Calculations on C₆F₈O₄ in P1̄, No. 2 (at 4.5 GPa) with TPSSh yield a calculated smallest direct gap of 4.136 eV.
With HSE12, we obtain for Bi₇SbTe₁₂ in Pm, No. 6 a calculated smallest direct gap of 1.120 eV.
Calculations on ZnAg₂Ba₂O₂Se₂ in I4/mmm, No. 139 with HSE06 hybrid DFT yield a calculated smallest direct gap of 1.402 eV.
Calculations on beta-magnesium pyrovanadate (-0.5% uniaxial strain along [010]) with HISS yield a calculated smallest direct gap of 5.384 eV, a hole mass (harmonic mean over directions) of 2.877 m_e, an energy relative to the unstrained cell of 0.117 meV/atom and a uniaxial stress, positive in tension of -0.559 GPa.
When unstrained BaNb2O6 (C2221) is measured, the band gap is 3.84 eV (powder, diffuse reflectance). Calculations on barium metaniobate in Pmma, No. 51 (-1.2% biaxial strain in the (001) plane) with HSE06 hybrid DFT yield a calculated smallest direct gap of 3.881 eV.
As measured, unstrained YNbO4 (monoclinic fergusonite, C2/c) has a band gap of 4.56 eV (powder, 300 K, diffuse reflectance). With DFT (PBEsol), we obtain for monoclinic yttrium niobate (+3.38% shear strain between [100] and [010]) a calculated smallest direct gap of 3.735 eV.
Calculations on ordered Hf₀.₅Zr₀.₅OSe in Pmm2, No. 25 with GW (G0W0 from PBE) yield a calculated smallest direct gap of 1.623 eV.
Calculations on ZnCaPH in R3̄m, No. 166 with HSE12 yield a calculated smallest direct gap of 3.308 eV and a hole mass (harmonic mean over directions) of 0.310 m_e.